First-principles data

PbSnS$_{2}$ in Amm2 (+0.5% biaxial strain parallel to (001)) was studied in r2SCAN+rVV10, where its volume equals 25.0 A^3/atom.
MgPt4Zn3 in I4/mmm (-1.2% biaxial strain in the (100) plane) was studied in PET-OMAD-S (machine-learned potential), where its volume equals 14.1 A^3/atom.
Within MACE-MPA-0 (machine-learned potential), Nb$_{3}$VN$_{5}$ in Cm is found to have a volume of 10.9 A^3/atom.
Within r2SCAN meta-GGA, Ti$_{2}$Co$_{3}$Cu in R$\bar{3}$m (remark: doubtful) is found to have a volume of 12.8 A^3/atom.
MnFe$_{2}$Al$_{3}$ in P4/mmm was studied in DFT (PBEsol), where its volume equals 11.9 A^3/atom.
3R-TaSe$_{2}$ (8 GPa) was studied in r2SCAN+D3(BJ), where its volume equals 19.5 A^3/atom. Experiment gives TaSe2 (P63/mmc) at ambient pressure a volume of 21.75 Å³/atom (diffraction).
InCuO in Cmme (7.5 GPa) was studied in optB88-vdW, where its volume equals 14.8 A^3/atom.
Within HSE06+D3, C$_{7}$BrF$_{4}$N in Pna2$_{1}$ (3 GPa) is found to have a volume of 12.3 A^3/atom. In the lab, C7BrF4N (Pna21) at ambient pressure shows a volume of 14.34 Å³/atom (180 K, diffraction).
MgCdSi$_{2}$As$_{4}$ in Aem2 was studied in r2SCAN meta-GGA, where its volume equals 23.9 A^3/atom.
Within DFT (PBEsol), Co$_{4}$Ru$_{5}$ in I4/mmm is found to have a volume of 11.9 A^3/atom.
Within DFT (PBEsol), Y$_{2}$CoFeCSi$_{2}$ in Cm is found to have a volume of 14.9 A^3/atom.
Nb$_{5}$Pt in C2/m was studied in PET-OMat-S (machine-learned potential), where its volume equals 17.8 A^3/atom.
Within HSE06 hybrid DFT, MnCoP in P$\bar{6}$2m (remark: doubtful) is found to have a volume of 12.1 A^3/atom. In the lab, MnCoP (Pnma) shows a volume of 11.64 Å³/atom (diffraction).
Within r2SCAN meta-GGA, X2 phase Y$_{2}$SiO$_{5}$ (-2% biaxial strain parallel to (001)) is found to have a volume of 13.0 A^3/atom. As measured, unstrained Y2SiO5 (C2/c) has a volume of 13.83 Å³/atom (diffraction).
Within r2SCAN meta-GGA, Mg$_{2}$SnBeSe$_{4}$ in C2/m is found to have a volume of 20.9 A^3/atom.
Within DFT-LDA, S in P4$_{2}$/mnm (remark: doubtful: the k-mesh, or the interpolation on it, may be too coarse) is found to have a volume of 20.4 A^3/atom. Measurements on S (Fddd) find a volume of 25.32 Å³/atom (diffraction).
PbCdSn$_{4}$Se$_{6}$ in P2/m (6 GPa) was studied in MACE-MPA-0 (machine-learned potential), where its volume equals 24.8 A^3/atom.
Within DFT-LDA, K$_{2}$MoF$_{6}$ in P$\bar{3}$m1 is found to have a volume of 13.5 A^3/atom.
InGa$_{3}$Te$_{2}$Se$_{2}$ in Cm (uniaxial strain ε = -3% along [010]) was studied in PET-OMat-S+D3(BJ) (machine-learned potential), where its volume equals 28.0 A^3/atom.
Within HSE06 hybrid DFT, MgCd$_{2}$Zn$_{3}$S$_{6}$ in P3m1 (P3m1 ordering, 7% unlike pairs) is found to have a volume of 22.1 A^3/atom.
BaC$_{4}$O$_{4}$ in I4$_{1}$/amd was studied in HSE06 hybrid DFT, where its volume equals 17.2 A^3/atom. Experiment gives BaC4O4 (I4/mcm) a volume of 13.94 Å³/atom (diffraction).
CS$_{2}$ in P4$_{2}$/mnm was studied in HSE06+D3, where its volume equals 31.0 A^3/atom.
Within HSE06 hybrid DFT, KCa2BiO5 in Immm is found to have a volume of 15.4 A^3/atom.
Within PET-OMat-S (machine-learned potential), Ag$_{2}$HgGeSeTe$_{3}$ in Cm (Cm ordering, 50% unlike pairs) is found to have a volume of 31.8 A^3/atom.